First-principles data

Formula; Space group; Case; Theory; Remark; Result; lab value
HfN; P63/mmc; under biaxial strain of -1% in the (0001) plane; PBE; -; out-of-plane strain normal to (0001) 0.460 %; -
NbRe; Cmmm; -; PBE; without LO-TO splitting; ω_max(Γ) 234 1/cm; -
Ni4Cd3Si3; Pm; under biaxial strain of +2.4% in the (100) plane; PBEsol; doubtful; E_strained − E_unstrained 11.25 meV per atom; -
cubic SrTiO3; Pm-3m; -; PBEsol; -; "transverse sound velocity vt of the polycrystalline aggregate 4.773 km/s; Debye temperature from elastic constants 691.4 K"; transverse speed of sound 4.778 km/s (perovskite, cubic, 298 K, Hill average of single-crystal constants, ultrasonic pulse), Debye temperature 689.6 K (perovskite, 298 K, from elastic constants, from room-temperature elastic constants)
Al2O3; Pnnm; -; PBEsol; doubtful; directional harmonic mean hole mass ⟨1/mh*⟩⁻¹ 2.319 mₑ; -
La2CoAlO6; P4/mmm; -; rSCAN; doubtful; "electronic density of states near the Fermi level (within about 0.2 eV) 0.181 states/eV per atom; spin polarisation of the electronic states near the Fermi level 58.87 %"; -
β-GaAlO3; C2/m; -; PBE0@PBE; -; computed minimum direct band gap 5.761 eV; GaAlO3 (alloy, R-3c): band gap 6.45 eV (film, XPS energy-loss onset)
CdSbSnBr; Pmmn; uniaxially strained by +1.5% along [010]; PBEsol; -; "distance from cadmium to the furthest atom in its first coordination sphere 2.997 angstrom; mean transverse normal strain -0.566 %"; -